{"compound": "CdI2-type manganous iodide", "method": "revPBE", "remark": "it relaxed far from the starting structure", "volume [Å³ per atom]": 49}
{"compound": "monoclinic Li2ZrO3", "space_group": "C2/c", "method": "optB86b-vdW", "lattice constant a [Å]": 5.349, "lattice constant b [Å]": 9.059, "lattice constant c [Å]": 5.383, "cell angle β [degrees]": 111.52, "observed": "a = 5.422, b = 9.022, c = 5.419 Å (neutron powder diffraction, on the paper's own axes)"}